First-principles data

Calculations on the (0001) surface of sapphire (Al₂O₃) (6.6-Å-thick slab) with rigid-ion Morse (force field) yield a surface energy σ of 2.66 J/m^2. In experiments on Al2O3 (R-3c), the mean surface energy is 1 J/m² (from equilibrium with liquid nickel, sessile drop). Calculations on an Alᵢ× center in ZnAl₆SiN₈ [Pm] (32-atom supercell, elemental reference states) with PET-OMat-S+D3(BJ) (machine-learned potential) yield a formation energy of 6.46 eV. With PBE+D3(BJ), we obtain for W3MoS4Se4 [Cm] an a of 25.60 Å, a cell length b of 3.216 Å, a cell parameter along the c axis of 5.564 Å and a conventional-cell β of 102.5 deg. Calculations on chalcopyrite AgGaS2 [I-42d] with PBE+D3 yield a theoretical electronic band gap of 1.08 eV. When it is measured, the band gap is 2.62 eV (298 K). Calculations on the (100) surface of InBAlAs₃ [Imm2] (3.8-Å-thick slab) with r2SCAN yield a surface energy σ of 0.52 J/m^2. With HSE06@PBE, we obtain for the (110) surface of 3C-SiC (4.6-Å-thick slab passivated with hydrogen) a theoretical electronic band gap of 3.72 eV. Experimentally, bulk SiC (cubic 3C zincblende, F-43m) has a band gap of 2.4 eV. Calculations on a Fe_{Mg} center in ordered Mg₀.₅Zn₀.₅Se [P4̄m2] (with 25% iron) with PBE yield an a of 4.108 Å, a cell parameter along the c axis of 5.865 Å, a mean dopant-site bond length (CN = 4) of 2.482 Å and a ΔV/V (per-atom volumes) of -1.939 %. With PBEsol, we obtain for C substituting for N (next to 2 Hf and 4 Zr) in HfZrN2 [P4/mmm] (1 in 16) an a of 3.203 Å, a cell parameter along the c axis of 4.530 Å, a mean dopant-site bond length (CN = 6) of 2.253 Å and a ΔV/V (per-atom volumes) of 0.496 %. With rSCAN, we obtain for the (010) surface of ordered Cd₀.₇₅Zn₀.₂₅Se [Cm] (6.3-Å-thick slab) an EA of 3.89 eV. Calculations on a sheet of Na2H6SnO6 [R-3] (1 layer) with PBE+D3(BJ) yield an ionisation energy of 5.97 eV. Calculations on the (112̄0) surface of ordered Ga₀.₅Al₀.₅P₀.₅Sb₀.₅ [P3m1] (8.2-Å-thick slab) with PBEsol+D3(BJ) yield an ionisation energy of 5.09 eV. Calculations on the (0001) surface of GaAs [R-3m] (6.7 Å film) with PBEsol+D3 yield an EA of 4.01 eV. Measurements on GaAs (F-43m) find an electron affinity of 4.07 eV (300 K). With PBE, we obtain for ordered CoAl₀.₇₅Ga₀.₂₅ [Im3̄m] a density ρ of 6.866 g/cm^3, a mean NN distance of 2.476 Å, an a of 5.717 Å, an average distance from Ga to its 8 nearest neighbors of 2.476 Å and an average distance from Al to its 8 nearest neighbors of 2.476 Å. Calculations on a S_{Sb} center in chalcopyrite ZnSnSb₂ (1 out of 16) with MACE-MPA-0 (machine-learned potential) yield a substitutional energy of -0.44 eV. With PBE+D3, we obtain for the (0001) surface of ordered Sn₀.₅Ge₀.₅ [R3̄m] (7.1-Å-thick slab passivated with hydrogen) (remark: doubtful: it includes the strain energy of another functional's geometry) a γ (relative to bulk and molecular H₂) of 0.519 J/m^2. With PBE, we obtain for a B_{Si} center (site 1 of 2) in ordered Si₀.₇₅Ge₀.₂₅O₂ [C2] (1 out of 12) a theoretical largest gap near EF of 4.568 eV and a theoretical electronic gap between occupied and empty levels of 0.171 eV. With r2SCAN, we obtain for the (010) surface of ordered Ta₀.₅Nb₀.₅P [Cm] (5.0-Å-thick slab) a theoretical electronic band gap of 0.00 eV. With PBE+D3(BJ), we obtain for Ta2Pt2S5ClSe2 [Cm] (close pair) (remark: doubtful: the cells may differ in a second way, such as a distortion that only some of them made, so their differences needn't come from the stated change) a near-Fermi-level density of states (DOS, window half-width ≈ 0.4 eV) of 0.379 states/eV per atom. Calculations on the (001) surface of FeCo₂Se₄ [C2/m] (16.1-Å-thick slab) with PBE yield a surface energy σ of 0.98 J/m^2. Calculations on CdCuF₄ [I4/mcm] with PBEsol+U yield a cell volume per atom of 12.1 A^3/atom. In experiments on it, the volume is 12.21 Å³/atom (293 K, diffraction). Calculations on fcc Cu with LDA yield a cell volume per atom of 10.8 A^3/atom. Measurements on it find a volume of 11.81 Å³/atom (diffraction). With PET-OMAD-S (machine-learned potential), we obtain for Y3ScCu4 [Im-3m] (remark: doubtful: the cell and its end members may not have kept one structure) a ΔH_mix relative to YCu (Pm3̄m) and ScCu (Pm3̄m) of 20.06 meV per atom. Calculations on Cd₂HF₃ [Pn3̄m] with PBE (remark: doubtful: it includes the strain energy of another functional's geometry) yield a ΔH_mix relative to CdF₂ (Fm3̄m) and CdH₂ (Fm3̄m) of -2.822 meV per atom. With r2SCAN, we obtain for an As_{S} center in Li₃NbS₄ [P4̄3m] (with 12.5% arsenic) a theoretical largest gap near EF of 1.948 eV and a theoretical electronic gap between occupied and empty levels of 0.000 eV.